Cu2CaAs2 (space group P-3m1) by rev-vdW-DF2 (remark: doubtful: it includes the strain energy of another functional's geometry) → formation energy -0.42 eV atom⁻¹
cinnabar-type HgSe, +3% biaxial strain in the (11-20) plane, other dimensions held by rVV10 → strain energy 8.886 meV/atom, average in-plane normal stress (+ tensile, − compressive) 1.532 GPa
BaSr2SnO (space group P4/mmm) by SevenNet-0 (machine-learned potential) → G_VRH 20.38 GPa, Hill Young's modulus EH 52.69 GPa, highest zone-center phonon frequency of the computed cell 255.3 1/cm, E_mix (ref. Ba3SnO and Sr3SnO, both Pm-3m) 13.82 meV/atom, Poisson's ratio (Hill) 0.293, longitudinal acoustic velocity (polycrystalline average) 3.735 km s⁻¹
Sc2O3 (space group P6_3/mmc) by DFT-LDA (remark: without LO-TO splitting) → highest Γ-point phonon frequency 685 1/cm; vs observed: Sc2O3 (Ia-3): highest zone-centre phonon 669 cm⁻¹ (powder, Raman)
SrAuNaSe2 (space group P2/c) by GGA-PBEsol → lowest zone-centre optic mode frequency (negative when imaginary) 40.66 1/cm, average high-frequency dielectric constant 5.920, long-wavelength index of refraction (isotropic average) 2.433
VTaTi2Ge2 (space group P-4m2) by DFT-LDA → formation energy -0.58 eV atom⁻¹
NaCuC2 (space group P4/mmm), +2% biaxial strain in the (110) plane by HSE → theoretical band gap 2.13 eV
SnScAl2 (space group P4/mmm) by DFT-LDA → formation energy -0.41 eV atom⁻¹